Simulation summary

## CuAl [P6/mmm], uniaxial strain ∥ [1-100]: +1.2%
DFT (r2SCAN) results
lowest Γ-point phonon frequency excluding acoustic modes (imaginary reported as negative): 83.45 cm⁻¹

## WGe [P4/nmm]
GW (G₀W₀@PBEsol) results
mean density of states in a window of roughly ±0.2 eV centred on EF: 0.175 states/eV per atom
mean magnitude of the group velocity on the Fermi surface: 4.645 10⁵ m/s

## BaMgO2 [Pmma]
DFT (PBEsol) results
remark: doubtful: two programs disagree under PBEsol
volume per atom: 18 Å³/atom

## MgZrN2 [R-3m], -3% biaxial strain in the (0001) plane, other dimensions held
hybrid DFT (HSE06) results
calculated energy band gap: 1.7 eV

## SnLi2MgSe3Te [Cm]
PET-OMat-S (machine-learned potential) results
ΔEf: -0.9 eV per atom

## Rb2NaP [P63/mmc], +1.5% biaxial strain in the (0001) plane
rSCAN results
energy relative to the unstrained structure: 1.374 meV per atom
mean biaxial stress (tension positive): 0.508 GPa

## zinc-blende ZnS [F-43m], under +4.5% shear between [110] and [001]
r2SCAN+D3(BJ)-ATM results
lowest Γ-point phonon frequency excluding acoustic modes (imaginary reported as negative): 274.0 cm⁻¹
average high-frequency dielectric constant: 5.447
directionally averaged long-wavelength refractive index: 2.334
experiment: unstrained ZnS (F-43m): electronic permittivity = 5.13; unstrained ZnS (zincblende, F-43m): refractive index = 2.37 (average index)

## PbK3Se3 [C2/m]
DFT (r2SCAN) results
volume per atom: 35 Å³/atom

## InGeTe2 [R-3m], ε = +1% along [1-100], all other strain components zero
DFT (LDA) results
lowest Γ-point phonon frequency excluding acoustic modes (imaginary reported as negative): 50.50 cm⁻¹

## In2Au2B [Immm]
hybrid DFT (HSE06) results
volume per atom: 19 Å³/atom

## ZnMgTe2 [Pmc2_1]
CHGNet 0.3.0 (machine-learned potential) results
volume per atom: 32 Å³/atom

## Au2Ga2SeTe3 [C2]
DFT (LDA) results
ΔEf: -0.2 eV per atom

## In4ZnN4S [R3m], ε_biax = +2% in the (0001) plane
DFT (r2SCAN) results
lowest Γ-point phonon frequency excluding acoustic modes (imaginary reported as negative): 44.94 cm⁻¹

## PbInTe [R-3m]
DFT (LDA) results
ΔEf: -0.1 eV per atom

## AuAg2Mg3Ca6 [Cmmm]
PET-OMAD-S (machine-learned potential) results
bulk modulus: 33 GPa

## ZnCd3SSe2Te [Cm]
HSE03 results
volume per atom: 28 Å³/atom